Simulation summary

Crystal; Space group; Theory; Result; measured
wurtzite zinc(II) sulfide; -; r²SCAN+D3; clamped-ion dielectric permittivity ε(∞) 5.38; ZnS (phase not stated): electronic permittivity = 5.13 (single crystal, square of refractive index extrapolated to long wavelength, prism refraction)
Co2FeGa; Fm-3m, no. 225; rev-vdW-DF2; formation enthalpy -0.2 eV atom⁻¹; formation enthalpy = -0.267 eV per atom (give or take 0.027, at 298 K, by direct synthesis calorimetry)